Calculated properties

Within LDA (VWN), a nanosheet of TiSnSSe3 (Pm, #6) (2-layer slab) is found to have a density of states within about 0.2 eV of the Fermi energy of 0.221 states/eV per atom.
The point defect F_{O} in tetragonal rutile-type stannic oxide (+3% equibiaxial strain parallel to (001), F doping level 6.25%) was studied in DFT (PBE), where its calculated energy gap between occupied and unoccupied states equals 0.000 eV.
Within rev-vdW-DF2, the point defect V_{B}^{0} in r-boron nitride (R3m, #160) (cell size N_atoms = 32) (remark: doubtful) is found to have a net spin magnetisation per cell of 3 μB.
the (10-11) LaCu2 surface (P6/mmm, #191) (d_slab = 13.2 Å) was studied in MS2, where its E_vac − E_F equals 3.21 eV.
The point defect Nb_{W} in tungsten (1-in-32 replacement) was studied in r2SCAN+SOC, where its density of states within about 0.4 eV of the Fermi energy equals 0.380 states/eV per atom.
Within DFT (PBEsol), the (110) chalcopyrite copper gallium selenide surface (d_slab = 8.0 Å) is found to have a conduction band minimum below the vacuum level of 4.23 eV. Measurements on CuGaSe2 (I-42d) find an electron affinity of 4 eV.
A sheet of Mg2SiSe6S (R3) (2 layers) was studied in PBE+D3(BJ), where its cleavage energy equals 0.36 J/m^2.
Within PW91, the point defect Ga_{Ge} (site 4 of 4) in Ge4Si (C2/m, #12) (1-in-24 replacement) (remark: doubtful: it includes the strain energy of another functional's geometry) is found to have an energy of substitution of 0.02 eV.
Within DFT (PBE), the (010) Si2GeN4 surface (P21/m, #11) (d_slab = 4.4 Å) (remark: doubtful: it includes the strain energy of another functional's geometry) is found to have a surface formation energy of 2.54 J/m^2.
Within PW91, the point defect Ga_{Cd} in Cd4Se3S (P-43m, #215) (1-in-16 replacement) (remark: doubtful: it includes the strain energy of another functional's geometry) is found to have an energy of substitution of 0.67 eV.
the (10-10) Na2ThF6 surface (P-62m, #189) (d_slab = 15.6 Å) was studied in DFT (PBEsol), where its VBM depth below vacuum equals 7.83 eV.
W4Cr (R-3m, #166) was studied in DFT (PBE), where its density of states within about 0.2 eV of the Fermi energy equals 0.547 states/eV per atom.
A nanosheet of beta-gallium(II) sulfide (4-layer slab) was studied in HSE06@PBE, where its calculated band gap equals 2.45 eV. Experiment gives GaS (beta-GaS, hexagonal layered, P63/mmc) a band gap of 2.44 eV (few layers, 10.3 nm, spectroscopic imaging ellipsometry).
The point defect V_{O}^{0} (next to 1 Pd) in Sr2PdO3 (Immm, #71) (in-plane strain: +3.6% biaxial, plane: (001), cell size: 30 atoms, μ_i = μ_i(pure element)) was studied in DFT (PBE), where its formation energy E_f equals 3.41 eV.
Within DFT (PBEsol), the (110) B2 PdAl surface (Pm-3m, #221) (d_slab = 10.8 Å) is found to have a surface formation energy of 1.40 J/m^2.
hafnium germanate (P21/c, #14) was studied in MACE-MPA-0+D3(BJ) (machine-learned potential), where its ΔH_f equals -2.76 eV per atom.